Simulation summary

Crystal; Symmetry; System; Functional; Remark; Result; expt.
hexagonal MnMoN2; No. 187; biaxially strained by +2% in the (11-20) plane; r2SCAN; -; "density of states within about 0.4 eV of the Fermi level 0.432 states/eV per atom; largest spin moment on one atom 2.837 μB"; -
gamma-TiCu; -; +1.5% uniaxial deformation along [110]; EAM (force field); -; "energy relative to the unstrained cell 1.021 meV/atom; uniaxial stress, positive in tension 1.504 GPa"; -
hcp Mn; P63/mmc; -; PBE; -; volume 10.7 Å³/atom; Mn (I-43m): volume = 12.21 Å³/atom (298 K, diffraction)
trigonal BiSbS2; No. 156; -; PBE+D3(BJ); -; "density 6.385 g/cm³; mean distance to the nearest neighbour 2.784 Å; lattice constant a 4.050 Å; lattice constant c 21.69 Å; mean distance from the S site to its first shell of neighbours 2.840 Å"; -
monoclinic Co6HfZr2Si6; No. 12; -1.5% uniaxial deformation along [100]; PBE; -; "longest distance from Si to its first shell of neighbours 2.332 Å; mean transverse strain 0.439 %"; -
PbSiO3; Pm-3m; -; MACE-MPA-0 (machine-learned potential); -; bulk modulus 148 GPa; PbSiO3 (P2/c): bulk modulus = 52 GPa (synchrotron X-ray diffraction in a diamond anvil cell with helium)
Zr2CN; C2/c; -; PBE; -; "density 6.861 g/cm³; mean distance to the nearest neighbour 2.308 Å; lattice constant a 11.40 Å; lattice constant b 6.585 Å; lattice constant c 5.702 Å; β of the conventional cell 109.5 °"; -
monoclinic CuCrO2; No. 12; biaxially strained by +0.5% in the (001) plane; PET-OMat-S (machine-learned potential); doubtful; volume 11.6 Å³/atom; unstrained CuCrO2 (R-3m): volume = 10.91 Å³/atom (diffraction)
monoclinic CuSn3; No. 12; under 6 GPa pressure; PBEsol; -; "lattice constant a 6.664 Å; lattice constant b 3.151 Å; lattice constant c 8.076 Å; density 8.301 g/cm³; mean distance to the nearest neighbour 2.719 Å; shortest distance from Cu to its first shell of neighbours 2.629 Å"; -
rhombohedral NbMoCSi; No. 160; biaxially strained by -1.2% in the (11-20) plane; r2SCAN; -; "lattice constant a 3.114 Å; lattice constant c 19.04 Å; density 7.036 g/cm³; mean distance to the nearest neighbour 2.251 Å; shortest distance from C to its first shell of neighbours 2.100 Å; longest distance from C to its first shell of neighbours 2.176 Å"; -
orthorhombic BN; No. 42; biaxially strained by -0.75% in the (010) plane; HSE06@PBE; -; computed smallest direct gap 5.961 eV; BN (hexagonal (h-BN), P63/mmc): smallest direct gap = 6.4 eV (film, 300 K, photocurrent spectroscopy)
layered LiTiO2; -; -; PBEsol; -; "lattice constant a 2.878 Å; lattice constant c 14.82 Å; density 4.070 g/cm³; mean distance to the nearest neighbour 2.055 Å; shortest distance from O to its first shell of neighbours 2.040 Å; longest distance from O to its first shell of neighbours 2.101 Å"; LiTiO2 (Fm-3m): density = 3.8 g/cm³ (powder, cubic, disordered Li and Ti)
orthorhombic RuPtO4; No. 65; -; SevenNet-0 (machine-learned potential); -; volume 11.1 Å³/atom; -
rhombohedral Ge5Si9; No. 160; -; PBEsol; -; energy of formation 0.01 eV/atom; -
rhombohedral Al2CTe; No. 160; -; PBE; -; energy of formation 0.03 eV/atom; -
tetragonal CdCrO2; No. 123; -; rev-vdW-DF2; not the ground state; "density of states within about 0.2 eV of the Fermi level 0.613 states/eV per atom; mean Fermi velocity 2.353 10⁵ m/s; spin polarisation near the Fermi level 79.61 %; largest spin moment on one atom 2.860 μB"; -
orthorhombic Ag5In3Sb4; No. 25; biaxially strained by +0.8% in the (001) plane; MACE-MPA-0 (machine-learned potential); -; volume 24.5 Å³/atom; -
hexagonal Ga3N2P; No. 186; -; PBEsol; -; "lattice constant a 3.384 Å; lattice constant c 16.93 Å; density 5.307 g/cm³; mean distance to the nearest neighbour 2.013 Å; shortest distance from P to its first shell of neighbours 2.226 Å; longest distance from P to its first shell of neighbours 2.354 Å"; -
trigonal Hf2ZrCN2; No. 164; -; PBE; -; energy of formation -1.55 eV/atom; -
orthorhombic Sr2Ca2As2O; No. 35; biaxially strained by +1% in the (100) plane; PBE0@PBE; -; computed band gap 2.72 eV; -
rhombohedral CdZnSe2; No. 160; -; Stillinger-Weber (force field); -; volume 25.1 Å³/atom; -
Sc4AlN5; R-3m; -; PBE; -; computed smallest direct gap 1.319 eV; -
trigonal Cd4HgS5; No. 156; +1.6% uniaxial deformation along [0001]; PBEsol; -; "hole mass (harmonic mean over directions) 0.249 m_e; energy relative to the unstrained cell 1.212 meV/atom; uniaxial stress, positive in tension 1.081 GPa"; -
tetragonal WMo3; No. 123; biaxially strained by +1.5% in the (001) plane; MACE-MPA-0 (machine-learned potential); -; volume 16.0 Å³/atom; -
rhombohedral KNbO3; -; biaxially strained by +2% in the (0001) plane; SCAN; -; mean electron mass 1.07 m_e; -
Sr2LaVO6; I4/m; -; r2SCAN; -; largest spin moment on one atom 0.000 μB; -
LiDy4ReCd2; R-3m; -; SevenNet-l3i5 (machine-learned potential); without LO-TO splitting; top optical phonon 254 cm-1; -
zinc-blende SiGe; F-43m; -; LDA; -; computed band gap 0.53 eV; Si0.5Ge0.5 (alloy, amorphous): optical gap = 1.45 eV (film, hydrogenated a-Si,Ge:H, about 50 at.% Ge, glow discharge, Tauc plot)
trigonal GaAlNP; No. 156; biaxially strained by +2% in the (0001) plane; PET-OMAD-S+D3(BJ) (machine-learned potential); -; volume 15.1 Å³/atom; -
CeNO4; Cmcm; -3% uniaxial strain along [100]; PBE; -; "longest distance from N to its first shell of neighbours 1.299 Å; mean transverse strain 0.987 %"; -
trigonal GeSi2; No. 156; biaxially strained by -2.4% in the (11-20) plane; PBEsol; without LO-TO splitting; top optical phonon 498 cm-1; -
wurtzite GaP; P63mc; -1.5% biaxial strain in the (0001) plane; r2SCAN; -; mean electron mass 0.32 m_e; GaP (F-43m): electron mass = 0.25 m_e (n-type, cyclotron mass, B along [100], pulsed-field cyclotron resonance)